Task: estimate the r²SCAN result for the (100) surface plane of CsTlCu2Cl4 (I222, orthorhombic) (slab thickness = 18.4 Å).
Answer: calculated Eg 2.81 eV

Task: estimate the DD-RSH-CAM result for ordered KInAs0.5P0.5 (P-1, triclinic).
Answer: calculated Eg 1.09 eV

Q: What does DFT-LDA give for BaO (F-43m)?
A: The calculated Eg is 2.18 eV.
Measurements on BaO (phase not stated) find a band gap of 3.98 eV (2 K, direct, at X).

Q: What does MS0 give for the (100) surface plane of ScZr2Ni2 (P4/mbm, tetragonal) (slab thickness = 10.9 Å)?
A: The calculated Eg is 0.00 eV.

Q: What does PBEsol+DMFT give for PdS (P42/mmc, tetragonal)?
A: The calculated Eg is 0.00 eV.
Experiment gives PdS (P42/m) a band gap of 1.6 eV (approximate, n-type).

Q: What does GGA-PBEsol give for the (100) surface plane of ordered CuIn0.5Al0.5Se2 (I-42m, tetragonal) (slab thickness = 8.5 Å)?
A: The calculated Eg is 0.54 eV.

Task: estimate the HSE result for Mg2AgGaSeS3 (Cm).
Answer: calculated Eg 3.08 eV

Q: What does HSE give for ordered Zr0.5Ti0.5VMo2N4 (C2/m, monoclinic)?
A: The calculated Eg is 0.00 eV.

Task: estimate the HSE result for the (100) surface of Hf2NbCN2 (I4mm) (9.5 Å film).
Answer: calculated Eg 0.00 eV

Task: estimate the HSE result for Pb2SnSSe2 (I4/mmm, tetragonal) (remark: doubtful: the cells may differ in a second way, such as a distortion that only some of them made, so their differences needn't come from the stated change).
Answer: calculated Eg 0.51 eV

Q: What does WC give for V3Si (Fm-3m, cubic)?
A: The calculated Eg is 0.00 eV.
Measurements on V3Si (Pm-3n) find a band gap of 0 eV (a metal, no gap).

Task: estimate the optB86b-vdW result for the (110) surface plane of AuSn4 (I41/a, tetragonal) (slab thickness = 6.6 Å).
Answer: calculated Eg 0.00 eV

Task: estimate the HSE result for the (11-20) surface of GaB2P2Sb (P3m1) (9.0 Å film).
Answer: calculated Eg 0.90 eV

Q: What does HSE give for the (010) surface plane of Na3ErCl6 (P21/c, monoclinic) (slab thickness = 3.6 Å)?
A: The calculated Eg is 3.48 eV.

Task: estimate the DD-RSH-CAM result for ZnGa2SiAs4 (I-42m, tetragonal).
Answer: calculated Eg 1.67 eV

Task: estimate the HSE06+D3 result for ZrBrClI2 (C2, monoclinic).
Answer: calculated Eg 3.23 eV